Simulation summary

PBEsol predicts that KCrP2S7 (C2, #5) has a highest spin moment of any atom of 2.783 μ_B. MACE-MPA-0+D3(BJ) (machine-learned potential) predicts that Te on the S site (Te_S) in Cd3SeS2 (Imm2, #44) (site fraction 1/10) has a substitution energy of 0.8 eV. LDA predicts that a (110)-oriented surface of cubic aluminum antimonide (8.8 Å thick film) has an ionization energy of 5.1 eV. As measured, it has an ionisation energy of 5.22 eV (single crystal, (110) face, 2e+17 carriers per cm³, 300 K, p-type, photoemission threshold). PBEsol gives ThSiO4 (I41/amd) a bulk modulus K of 176 GPa. r2SCAN predicts that a (100)-oriented surface of CoFe (Cmmm, #65) (4.2 Å thick film) has a work function φ of 3.7 eV. PET-MAD-S 1.6+D3(BJ) (machine-learned potential) gives SnPtS4 (P2/m) (remark: without LO-TO splitting) a maximum zone-center phonon frequency (no LO-TO splitting) of 338 cm^-1. revPBE+D3(BJ) gives the neutral Cu vacancy (V_Cu) (6-fold site) in SrCu5 (P6/mmm, #191) ((0001) biaxial strain ε = +3%, 36-atom cell, Sr-rich limit) (remark: doubtful: it includes the strain energy of another functional's geometry) a ΔEf of 1.2 eV. PBE predicts that Mg2GeZnO4 (P2/m) has a hole effective mass (harmonic mean over directions) of 1.287 m_0. PBE gives In on the Ge site (In_Ge) (next to 2 Ge and 2 Si) in ordered Ge0.4Si0.6 (P-1, #2) (site fraction 1/16) (remark: doubtful) a substitution energy of 0.9 eV. PBE gives a (001)-oriented surface of B1 lead sulfide (14.8 Å thick film) an EA of 3.4 eV. In the lab, PbS (Fm-3m) shows an electron affinity of 4.6 eV (300 K). HSE06@PBE gives a (110) slab of ordered Mg0.5Zn0.5O (≈8-Å-thick layer, film plane {100} in the underlying cubic frame) an ionization energy of 5.9 eV. r2SCAN+rVV10 gives rhombohedral bismuth selenide (R-3m, #166) a calculated band-gap energy of 0.6 eV. Experiment gives it a band gap of 0.27 eV (tetradymite, 298 K). PBE predicts that a (001) slab of titanium disilicide (around 7 angstroms thick, outermost silicon swapped out for aluminum) has a DOS near EF (about ±0.2 eV) of 0.840 states/eV per atom. WC predicts that a sheet of Hf2Zr2P4ICl3 (remark: doubtful) has an ionization energy of 5.6 eV. EAM (force field) predicts that MoW3Pt6Au6 (I4mm) (remark: doubtful: the cell and its end members may not have kept one structure) has a ΔH_mix relative to Mo2Pt3Au3 (P4mm) and W2Pt3Au3 (P4mm) of 6.743 meV per atom. MACE-MPA-0 (machine-learned potential) predicts that a (100)-oriented surface of MgNi2P (Pnma, #62) (16.0 Å thick film) has a surface energy γ of 1.5 J/m^2. r2SCAN+rVV10 predicts that F on the O site (F_O) (next to 2 Ta and 1 W) in WTaO4 (P-421m, #113) (site fraction 1/16) has a substitution energy of 0.3 eV. PW91 predicts that calcium diantimonide (P21/m, #11) has a DOS near EF (about ±0.4 eV) of 0.282 states/eV per atom. PBE+D3(BJ) gives a (11-20)-oriented surface of CaAlAs (P3m1, #156) (9.9 Å thick film) (remark: doubtful: it includes the strain energy of another functional's geometry) a surface energy γ of 0.9 J/m^2. PBE gives a (11-20)-oriented surface of GaAl4As4Sb (R3m, #160) (6.1 Å thick film) an ionization energy of 5.0 eV. PBE gives Pb on the In site (Pb_In) in Ag6InSn (P4/mmm, #123) (site fraction 1/4) (remark: doubtful: it includes the strain energy of another functional's geometry) a substitution energy of 0.6 eV. PET-OMat-S (machine-learned potential) gives CsLi2AuS2 (C2/m) a formation energy of -1.0 eV atom⁻¹. rev-vdW-DF2 predicts that NbW2ReS8 (Pmm2) has a formation energy of -0.9 eV atom⁻¹. PBEsol predicts that zirconium disilicide (P21/m, #11) has an atomic volume of 16 Å³/atom. In experiments on ZrSi2 (Cmcm), the volume is 16.71 Å³/atom (diffraction).